CsInSe3 (space group P21/c) | PBEsol | hole eff. mass (directional harmonic avg.): 1.236 m_0
PbCdCl4 (space group P2/m) | PBE (remark: doubtful: it includes the strain energy of another functional's geometry) | ΔHf: -1.13 eV per atom
WPtSe4 (space group P2/m), at p = 0.5 GPa | optB88-vdW | mean density of states in a window of roughly ±0.2 eV centred on EF: 0.544 states/eV per atom
Nb (space group I4/mmm) | r2SCAN+rVV10 | mean density of states in a window of roughly ±0.4 eV centred on EF: 1.046 states/eV per atom
ordered InTe0.25Se0.25S0.5 (space group P3m1) | LDA (remark: doubtful: the gap is so narrow that the bands may be crossed or inverted) | computed band-gap energy: 0.11 eV
LaYIn2O6 (space group P3m1), at 9 GPa | r2SCAN | hole eff. mass (directional harmonic avg.): 3.802 m_0
demicheleite-(Br) (BiSBr), -1.2% uniaxial deformation along [001] | PET-OMAD-S+D3(BJ) (machine-learned potential) | average volume per atom: 24.7 Å³/atom [expt.: unstrained BiSBr (Pnma): volume = 26.00 Å³/atom (diffraction)]
hcp Ru (space group P63/mmc) | GFN1-xTB (tight binding) | average volume per atom: 14.1 Å³/atom [expt.: volume = 13.57 Å³/atom (diffraction)]